DFT results

crystal, symmetry, case, measured, method, V/N [A^3/atom]
hexagonal AuMg₃, P6₃/mmc, (0001) plane strained biaxially by +1.6%, unstrained AuMg3 (P63/mmc): volume = 19.72 Å³/atom (diffraction), DFT-PBE, 21